compound  symmetry  system  method  remark  volume [Å^3/atom]  expt.
HfN  P63/mmc  -  PBEsol  -  11.3  HfN (Fm-3m): volume 11.53 Å³/atom (diffraction)
BaSr2Zn3O6  C2  -  rigid-ion Morse (force field)  -  15.9  -
B2 HfCo  -  -  WC  not the ground state  15.3  volume 15.84 Å³/atom (diffraction)
SnGe4SeTe4  Cm  +2% biaxial strain in the (010) plane  PBEsol  -  26.9  -
hexagonal Ni2In  P63/mmc  under an applied pressure of 6 GPa  CHGNet 0.3.0 (machine-learned potential)  -  13.5  Ni2In (P63/mmc) at ambient pressure: volume 13.56 Å³/atom (diffraction)
ScAlO3  R3c  under an applied pressure of 6 GPa  PBEsol  -  9.5  ScAlO3 (Pnma) at ambient pressure: volume 9.30 Å³/atom (283 K, diffraction)
ZrNbRu2Si2  Pm  biaxially strained by +2% in the (010) plane  PET-OMat-S (machine-learned potential)  -  15.7  -
CaTiO3  Amm2  -  CHGNet 0.3.0 (machine-learned potential)  -  12.1  CaTiO3 (Pnma): volume 11.17 Å³/atom (298 K, diffraction)